DFT-r2SCAN gives cubic perovskite NbBaO$_{3}$ (Pm$\bar{3}$m) a heat of formation of -3.1 eV atom⁻¹.
DFT-r2SCAN gives the Zr-Mn-Ir compound Zr$_{2}$Mn$_{3}$Ir (R$\bar{3}$m) a heat of formation of -0.5 eV atom⁻¹.
r²SCAN+rVV10 gives AuIn3O6 (C2/m) a heat of formation of -1.2 eV atom⁻¹.
DFT-r2SCAN predicts that the potassium aluminum fluoride K$_{2}$AlF$_{5}$ (P4/mmm) has a heat of formation of -3.5 eV atom⁻¹.
r²SCAN+rVV10 predicts that the magnesium cadmium zinc selenide Mg$_{2}$CdZn$_{2}$Se$_{5}$ (Cmc2$_{1}$) has a heat of formation of -1.0 eV atom⁻¹.
DFT-HSE06 gives CdLi$_{2}$GeTe$_{4}$ (I$\bar{4}$2m) a heat of formation of -0.6 eV atom⁻¹.
DFT-r2SCAN predicts that the niobium aluminum carbide Nb$_{3}$AlC$_{2}$ (P6$_{3}$/mmc) has a heat of formation of -0.6 eV atom⁻¹.
DFT-r2SCAN predicts that Ti3ZnN (Cmcm) has a heat of formation of -1.0 eV atom⁻¹.
DFT-r2SCAN gives PbIn2O5 (Pnma) a heat of formation of -1.4 eV atom⁻¹.
DFT-r2SCAN gives MgSO3 (Pnma) a heat of formation of -2.0 eV atom⁻¹. Experimentally, MgSO3 (phase not stated) has a formation enthalpy of -1007.8 kJ/mol (298 K).
DFT-r2SCAN gives high-temperature Ru$_{2}$Ge$_{3}$ a heat of formation of -0.3 eV atom⁻¹.
r²SCAN+rVV10 gives the magnesium cadmium zinc sulfide Mg$_{2}$CdZnS$_{4}$ (I$\bar{4}$2m) a heat of formation of -1.3 eV atom⁻¹.
DFT-r2SCAN predicts that pyrite-type RuTe$_{2}$ has a heat of formation of -0.4 eV atom⁻¹. Measurements on RuTe2 (Pa-3) find a formation enthalpy of -121.1 kJ/mol (powder, 298.15 K, Knudsen effusion mass spectrometry at 860-1030 K).
DFT-HSE06 predicts that Mg$_{2}$BN$_{2}$Br (C2/c) has a heat of formation of -1.2 eV atom⁻¹.
r²SCAN+rVV10 predicts that the rubidium strontium niobium oxide RbSrNb$_{2}$O$_{6}$ (P4/mmm) has a heat of formation of -3.0 eV atom⁻¹.
DFT-HSE06 gives the yttrium molybdenum oxide Y$_{3}$MoO$_{6}$ (R$\bar{3}$) a heat of formation of -3.2 eV atom⁻¹.
r²SCAN+rVV10 predicts that the Y-Cu compound Y$_{3}$Cu$_{2}$ (P4/mbm) has a heat of formation of -0.1 eV atom⁻¹.
r²SCAN+rVV10 gives the yttrium magnesium sulfide Y$_{4}$MgS$_{7}$ (Cm) a heat of formation of -2.3 eV atom⁻¹.
DFT-r2SCAN predicts that the Ti-Mo compound TiMo$_{3}$ (Immm) has a heat of formation of -0.1 eV atom⁻¹.
DFT-r2SCAN predicts that Hf4C3N (Pm-3m) has a heat of formation of -1.4 eV atom⁻¹.
DFT-PBEsol gives the gold silicide AuSi (Cmcm) a heat of formation of -0.1 eV atom⁻¹.
HSEsol gives Ag$_{4}$SiO$_{4}$ (P4$_{2}$/n) a heat of formation of -1.0 eV atom⁻¹.
DFT-r2SCAN gives the Ti-Ta-Co compound Ti$_{3}$TaCo$_{8}$ (R3m) a heat of formation of -0.2 eV atom⁻¹.
DFT-r2SCAN gives InAsTe$_{3}$ (P2$_{1}$/c) a heat of formation of -0.1 eV atom⁻¹.
DFT-HSE06 gives Ni$_{3}$P$_{3}$O$_{11}$ (P2$_{1}$/c) a heat of formation of -1.9 eV atom⁻¹.
r²SCAN+U predicts that TiSn2O4 (P42/mbc) has a heat of formation of -2.2 eV atom⁻¹.
r²SCAN+rVV10 predicts that Pb$_{2}$VO$_{8}$Se$_{2}$Cl (P2$_{1}$) has a heat of formation of -1.5 eV atom⁻¹.
DFT-r2SCAN predicts that InSrBaSbO$_{6}$ (F$\bar{4}$3m) has a heat of formation of -2.4 eV atom⁻¹.
DFT-r2SCAN gives the yttrium thorium nitride Y$_{3}$ThN$_{4}$ (Cmmm) a heat of formation of -1.9 eV atom⁻¹.
r²SCAN+rVV10 predicts that ZnCu$_{2}$SiTeS$_{3}$ (Cm) has a heat of formation of -0.5 eV atom⁻¹.
DFT-r2SCAN gives the Pa-Ru compound PaRu$_{2}$ (Cmmm) a heat of formation of -0.4 eV atom⁻¹.
DFT-HSE06 predicts that CuMg3O4 (Pm-3m) has a heat of formation of -2.2 eV atom⁻¹.